Computed values

cubic lanthanum cobaltite in Pm-3m, cubic, pressurized to 1.5 GPa by PET-OMat-S (machine-learned potential) -> volume 11.2 Å³ per atom [experiment: LaCoO3 (Pm-3m) at ambient pressure: volume = 11.15 Å³/atom (diffraction)]
hexagonal palladium silicide, biaxially strained by -1% in the (0001) plane by MACE-MPA-0 (machine-learned potential) -> volume 14.4 Å³ per atom [experiment: unstrained Pd2Si (P-62m): volume = 13.94 Å³/atom (diffraction)]
Pb2SSe in P4/mmm by LDA -> volume 26.4 Å³ per atom
TiZrSr2O6 in P4mm, tetragonal by PBE -> volume 13.5 Å³ per atom
titanium orthosilicate in F-43m, cubic by MACE-MPA-0+D3(BJ) (machine-learned potential) -> volume 20.7 Å³ per atom
wurtzite indium antimonide by PBE -> volume 36.5 Å³ per atom [experiment: InSb (F-43m): volume = 33.98 Å³/atom (diffraction)]
Fe3Mn in P4/mmm, tetragonal, biaxially strained by +2% in the (110) plane by SevenNet-l3i5 (machine-learned potential) (remark: doubtful: it relaxed to a cell whose proportions differ from the given one's by over 8%) -> volume 11.1 Å³ per atom
Pd5CoFe2 in P4/mmm, tetragonal, biaxially strained by +0.75% in the (100) plane by PET-OMat-S (machine-learned potential) -> volume 14.2 Å³ per atom
Cd2SeTe in P2, monoclinic by MACE-MPA-0 (machine-learned potential) -> volume 29.3 Å³ per atom
AlFeLa2O6 in R-3, rhombohedral by PBE -> volume 11.4 Å³ per atom
Ni2AsSb in P-6m2, hexagonal, +3% strain applied along the [11-20] axis by MACE-MPA-0 (machine-learned potential) -> volume 16.3 Å³ per atom
lead nickel tungstate in Fm-3m, cubic by PBEsol -> volume 12.3 Å³ per atom
ZrGa2-type Al2Ti, biaxially strained by +1.5% in the (001) plane by EAM (force field) -> volume 17.3 Å³ per atom [experiment: unstrained Al2Ti (Cmmm): volume = 16.09 Å³/atom (diffraction)]
Zn2CdMgTe4 in Pm, monoclinic by PET-OMAD-S (machine-learned potential) -> volume 30.8 Å³ per atom
NiCo3Si8 in Pm-3m, cubic by MACE-MPA-0 (machine-learned potential) -> volume 13.0 Å³ per atom
As2Pb2O7 in Fd-3m, cubic by r2SCAN -> volume 12.4 Å³ per atom